[PBE] ordered Ge₀.₅Si₀.₅O₂ [P2₁/c, No. 14]: mean atomic volume = 8.8 A^3/atom
[GW (G₀W₀@PBE)] AlGaAsSb [P3m1, No. 156]: computed minimum vertical band gap = 0.776 eV
[WC] Li₃Au [Pm3̄m, No. 221]: mean atomic volume = 15.3 A^3/atom; vs measured: Li3Au (Fm-3m): volume = 15.64 Å³/atom (diffraction)
[SCAN] SnO [Cmc21], at 2 GPa: directional harmonic mean hole mass ⟨1/mh*⟩⁻¹ = 0.877 mₑ
[GW (G₀W₀@PBE)] CdZnF4 [Cmmm], at 3 GPa: computed minimum vertical band gap = 6.146 eV
[PBE] Al₂Pt [Fm3̄m, No. 225], same cell size and shape as PtIn₂: DOS near EF (about ±0.2 eV) = 0.471 states/eV per atom, mean Fermi speed = 9.065 10⁵ m/s
[SevenNet-0 (machine-learned potential)] LiScF4 [R-3m]: ΔEf = -3.48 eV/atom
[PBE] Pt₃Co₃Fe₂ [P4̄m2, No. 115], +2.4% axial strain in the [001] direction: mean atomic volume = 13.2 A^3/atom
[r²SCAN] AlB4N5 [R3m]: unit cell dimension a = 2.672 angstrom, c lattice constant = 32.86 angstrom, density ρ = 3.440 g/cm³, avg. NN distance rNN = 1.569 angstrom
[HSE06@PBE] Bi₂Se₂Te, two-dimensional crystal, biaxial in-plane strain ε = +1.5%: computed band gap Eg = 1.49 eV
[PBE] HfSe2 [P42/nmc] (remark: doubtful: the gap is so narrow that the bands may be crossed or inverted): computed minimum vertical band gap = 0.213 eV; vs measured: HfSe2 (1T, P-3m1): smallest direct gap = 2.02 eV (reflectivity)
[PBEsol] ordered Ge₀.₂₅Si₀.₇₅ [P3m1, No. 156], (0001)-plane biaxial strain: +2.4%, cell clamped out of plane (remark: doubtful: the gap is so narrow that the bands may be inverted): directional harmonic mean hole mass ⟨1/mh*⟩⁻¹ = 0.173 mₑ
[MACE-MPA-0+D3(BJ) (machine-learned potential)] Li₂Na₂Se₃S [P3m1, No. 156]: ΔEf = -0.88 eV/atom
[GW (G₀W₀@PBEsol)] Mg₂BaP₂ [P3̄m1, No. 164], (0001)-plane biaxial strain: +2.25%, cell clamped out of plane: computed minimum vertical band gap = 2.592 eV
[MACE-MPA-0 (machine-learned potential)] TiHfLaKO₆ [Pmm2, No. 25], (100)-plane biaxial strain: -1.2%: E_strain = 3.315 meV/atom, direction-averaged in-plane stress σip (positive for tension) = -3.453 GPa
[r²SCAN] SnTaTe₄, two-dimensional crystal, biaxial in-plane strain ε = +3%: lowest ω_opt(Γ) (< 0 if imaginary) = -78.16 cm⁻¹
[LDA] Mo4FeCoB4 [P4/m]: DOS near EF (about ±0.2 eV) = 0.596 states/eV per atom, spin polarization near the Fermi level = -13.44 %, maximum spin magnetic moment on a single atom = 2.016 μ_B
[HSE06] ZrO₂ [Pbcn, No. 60]: computed band gap Eg = 6.05 eV; vs measured: ZrO2 (phase not stated): band gap = 5.8 eV
[rev-vdW-DF2] VMoS₄ [P6̄m2, No. 187], at p = 0.5 GPa: change in cell volume = -1.111 %
[PBE] Sn₄Cu₃Au [P2/m, No. 10]: distance from gold to the closest atom in its first coordination shell = 2.611 angstrom, largest Au–ligand distance in the first coordination shell = 2.863 angstrom
[PBEsol] NiAs-type TiTe [P63/mmc]: DOS near EF (about ±0.2 eV) = 0.756 states/eV per atom
[PBE+U] VNa₂O₃ [Pnma, No. 62]: maximum spin magnetic moment on a single atom = 1.050 μ_B
[GFN1-xTB (tight binding)] face-centered cubic Sn: mean atomic volume = 20.2 A^3/atom; vs measured: Sn (I41/amd): volume = 27.05 Å³/atom (diffraction)
[GFN1-xTB (tight binding)] wurtzite InAs [P6₃mc, No. 186]: elastic constant C44 = 11.33 GPa, VRH Poisson's ratio = 0.373, empirical Vickers hardness estimate = 2.218 GPa, polycrystalline longitudinal elastic wave velocity vl = 3.601 km/s, transverse sound velocity vt of the polycrystalline aggregate = 1.619 km/s, Debye temperature from elastic wave velocities = 178.8 K; vs measured: InAs (F-43m): Poisson's ratio = 0.282 (isotropic average of measured elastic constants), longitudinal speed of sound = 4.2 km/s, transverse speed of sound = 2.35 km/s; InAs (sphalerite, F-43m): Vickers hardness = 3.3 GPa, Debye temperature = 249 K